Computed values

monoclinic CoSrTeO₅ (010) (C2/c) (9.4 Å thick film) was studied in HISS, where its maximum site-projected spin moment equals 2.625 μB.

cubic perovskite VKF₃ was studied in vdW-DF-C09 (remark: not the ground state), where its maximum site-projected spin moment equals 2.670 μB.

Within PBEsol, a (0001) thin film of Sn₂V (approximately 7 Å thick, with Pb on the outermost Sn sites) is found to have a maximum site-projected spin moment of 2.412 μB.

Substitutional Sb on the O site in monoclinic AgNCO (P2₁/m) (substitution level 1/8) was studied in r2SCAN+rVV10 (remark: doubtful: differences from other cells or methods may come from unequal k-meshes, smearings or other settings), where its maximum site-projected spin moment equals 0.256 μB.

Within HSE06, cubic MnRb₂I₆ (Fm-3m) is found to have a maximum site-projected spin moment of 4.152 μB.

The neutral H interstitial in hexagonal CaF₂ (P-62m) (periodic cell with 27 atoms) was studied in r²SCAN (remark: doubtful), where its maximum site-projected spin moment equals 0.444 μB.

Neutral Ta on the Mo site (site 2 of 2) in trigonal TaMo₂VS₈ (P3m1) (periodic cell with 36 atoms) was studied in HSE06+D3(BJ), where its maximum site-projected spin moment equals 1.106 μB.

Within HSE06+D3(BJ), substitutional As on the S site (next to 1 Mo and 2 Nb) in orthorhombic VMoNb₂S₈ (Pmm2) (12.5% As doping) is found to have a maximum site-projected spin moment of 1.440 μB.

Within LDA, ZnCr2SnO6 (R3) is found to have a maximum site-projected spin moment of 2.820 μB.

Within TASK, tetragonal RuCaO₄ (I4₁/amd) is found to have a maximum site-projected spin moment of 1.122 μB.

In the lab, TiNiO3 (R-3) shows an ordered moment of 2.3 μB (for Ni, neutron diffraction). ilmenite TiNiO₃ (R-3) was studied in PBEsol+SOC (remark: not the ground state), where its maximum site-projected spin moment equals 1.501 μB and its maximum absolute m_orb over all atomic sites equals 0.144 μB.

Measurements on PtCoLa2O6 (P21/c) find an ordered moment of 2.8 μB (monoclinic double perovskite, for Co, 12 K, neutron powder diffraction). Within HSE06, double perovskite PtCoLa₂O₆ is found to have a maximum site-projected spin moment of 2.607 μB.